Calculated properties

rhombohedral GeBi2S4 in R-3m, 2D form, 1-layer
functional: r2SCAN+rVV10
mean distance to the nearest neighbour: 2.719 Å
height between the outermost atoms: 9.744 Å
lattice constant a: 3.951 Å

orthorhombic Ti-Mo-Ga compound Ti3MoGa2(100) surface in Cmmm, 8.5 Å thick
functional: DFT-r2SCAN
surface energy: 2.24 J/m2

rhombohedral Mg-Ni-Ga compound MgNi4Ga3 in R-3m
functional: DFT-PBEsol
volume: 12.2 Å³/atom

cubic Sr-Au-Bi compound Sr2AuBi(110) surface in Fm-3m, 8.3 Å thick
functional: DFT-r2SCAN
surface energy: 0.54 J/m2

orthorhombic titanium oxide (TiO2) in Pnma, (001) slab, 13.6 Å thick
functional: DFT-r2SCAN
ionization energy: 6.89 eV
measured: TiO2 (P42/mnm): ionisation energy 7.36 eV (single crystal, (001) face, photoelectron spectroscopy)

rhombohedral LaAlO3 in R-3c, Ga substituting for Al, 1 in 8
functional: r2SCAN+D3(BJ)
substitution energy: 3.39 eV

monoclinic FePTe(001) surface in P21/c, 5.5 Å thick
functional: DFT-r2SCAN
work function: 4.52 eV

Zr4TaS10 in C2/m, sheet, 1 layer
functional: DFT (LDA)
remark: doubtful: it includes the strain energy of another functional's geometry
energy of formation: -1.60 eV/atom

L12 Ni3Sn in Pm-3m, sodium substitutional on nickel, on 1 of 24 sublattice sites
functional: DFT-r2SCAN
density of states within about 0.4 eV of the Fermi level: 0.677 states/eV per atom

LaY3Po4 in Pm-3m, Sb substituting for Po (next to 2 La and 4 Y), 1 in 16
functional: BEEF-vdW
density of states within about 0.4 eV of the Fermi level: 0.783 states/eV per atom

Sr5Sb4O15 in P-3m1
functional: DFT-HSE06
energy of formation: -2.15 eV/atom

orthorhombic vanadium chromium aluminum boride (VCr2AlB4) in Pmmm, neutral oxygen at an interstitial site, calculated in a cell of 32 atoms
functional: DFT-HSE06
density of states within about 0.4 eV of the Fermi level: 0.242 states/eV per atom